Simulation summary

* BaAuCdGe2 (space group I-4m2): HSE06 near-Fermi-level density of states (DOS, window half-width ≈ 0.2 eV) 0.225 states/eV per atom
* SnPt4S3Se7 (space group #156): GFN1-xTB (tight binding) volume per atom 18 Å³ per atom
* HfV6P4 (space group P-6m2): PBEsol (remark: without LO-TO splitting) highest-frequency Γ mode without LO–TO splitting 507 cm⁻¹
* Hf2AlO5 (space group #63), in the unit cell of Ti2AlO5: r2SCAN calculated E_gap 0.0 eV
* BaCuSn2 (space group #63): PBEsol a 4.735 Å, unit-cell edge length b 19.23 Å, unit cell dimension c 4.624 Å, mass density 6.913 g/cc, average distance from each atom to its closest neighbor 2.862 Å
* RuNiCu (space group #44), ε_[010] = +2.4%, uniaxial: r2SCAN calculated E_gap 0.0 eV
* RbIrPO6 (space group #149): HSE06 highest spin moment of any atom 0.741 μ_B
* Ca3IrO6 (space group #225): r2SCAN formation enthalpy -2.1 eV per atom
* Ge4Sn4S2Te5Se (space group #10), biaxially strained by +3% in the (001) plane: r2SCAN (remark: doubtful) average in-plane stress (tensile positive) 2.313 GPa
* Pt8Al (space group #139), ε_[001] = -3%, uniaxial: GFN1-xTB (tight binding) strain energy 3.966 meV atom⁻¹, σ (uniaxial, tension positive) -2.316 GPa
* ordered Zr0.2Ti0.8Se2 (space group #164), under 2 GPa: HISS (remark: doubtful) calculated E_gap 0.3 eV
* CS14 (space group #166): HSE06+D3 calculated direct band gap 3.775 eV, directional harmonic mean hole mass ⟨1/m_h*⟩⁻¹ 2.890 m_0
* Zn3PrBi2 (space group #164), in the unit cell of Li3PrBi2: TASK near-Fermi-level density of states (DOS, window half-width ≈ 0.2 eV) 0.910 states/eV per atom, spin polarization near E_F 62.19 %, highest spin moment of any atom 2.156 μ_B
* CaFeSi2O6 (space group #15), magnetic moments reversed on every other (001) plane: LAK net spin moment 0.0 μB/atom
* Ga4Bi3N (space group Pm-3m): LDA volume per atom 22 Å³ per atom
* SnGe3O8 (space group C2/m), +2% uniaxial strain along [100]: PET-OMAD-S+D3(BJ) (machine-learned potential) volume per atom 10 Å³ per atom
* Sc2NiB4 (space group #72): SevenNet-l3i5 (machine-learned potential) (remark: without LO-TO splitting) highest-frequency Γ mode without LO–TO splitting 1197 cm⁻¹
* BaWAs3 (space group #12): r2SCAN mass density 6.246 g/cc, average distance from each atom to its closest neighbor 2.603 Å, a 17.09 Å, unit-cell edge length b 4.596 Å, unit cell dimension c 7.473 Å, angle β between the conventional lattice vectors a and c 98.42 °
* UFe2Si2 (space group #139), biaxially strained by +2.25% in the (001) plane: PBEsol (remark: doubtful; without LO-TO splitting) highest-frequency Γ mode without LO–TO splitting 474 cm⁻¹
* Si2C3 (space group #74), biaxially strained by +0.8% in the (010) plane: optB88-vdW (remark: doubtful: the k-mesh, or the interpolation on it, may be too coarse) near-Fermi-level density of states (DOS, window half-width ≈ 0.2 eV) 0.215 states/eV per atom
* TiNbV2N4 (space group #123): PET-MAD-S 1.6 (machine-learned potential) volume per atom 9 Å³ per atom
* CeRu2BP (space group Cmcm): PBEsol formation enthalpy -0.7 eV per atom
* YTi3N4 (space group #194): PBEsol elastic stiffness coefficient c33 491.9 GPa, elastic stiffness coefficient c44 188.1 GPa, Poisson's ratio from the Hill-averaged bulk and shear moduli 0.223, polycrystalline P-wave velocity 9.188 km/s, transverse elastic wave velocity in the polycrystal 5.484 km/s, Debye characteristic temperature from elastic data 831.0 K
* Au2CdSiS2Se2 (space group Fmm2): PBEsol formation enthalpy -0.2 eV per atom
* Au4Pt3 (space group #44): r2SCAN near-Fermi-level density of states (DOS, window half-width ≈ 0.2 eV) 0.682 states/eV per atom
* AuCuBi2O2Se2 (space group #115): sX-LDA calculated direct band gap 1.123 eV
* post-perovskite magnesium metagermanate (space group #63), biaxially strained by -1% in the (001) plane: MN15 calculated direct band gap 7.346 eV; vs experiment: unstrained MgGeO3 (Pbca): optical gap = 5.68 eV (polycrystal, 295 K, diffuse reflectance)
* cubic dimagnesium germanide, ε_[001] = +2%, uniaxial: HSE06 lowest photon energy hν with α ≥ 10 μm⁻¹ 2.223 eV, reflectance at 589 nm 43.23 %, refractive index at 589 nm 4.830, extinction coefficient κ (λ = 589 nm) 0.211, refractive index at 193 nm 0.671, extinction coefficient κ (λ = 193 nm) 2.325; vs experiment: unstrained Mg2Ge (Fm-3m): refractive index = 3.73
* In2Te (space group Cmcm), at 2 GPa: LDA near-Fermi-level density of states (DOS, window half-width ≈ 0.2 eV) 0.426 states/eV per atom
* Sc4SbTe2Se (space group #139): SOGGA volume per atom 23 Å³ per atom
* KUF6 (space group #148): r2SCAN highest spin moment of any atom 1.101 μ_B
* Cd2PbSiAs4 (space group #121): PET-MAD-S 1.6 (machine-learned potential) (remark: without LO-TO splitting) highest-frequency Γ mode without LO–TO splitting 381 cm⁻¹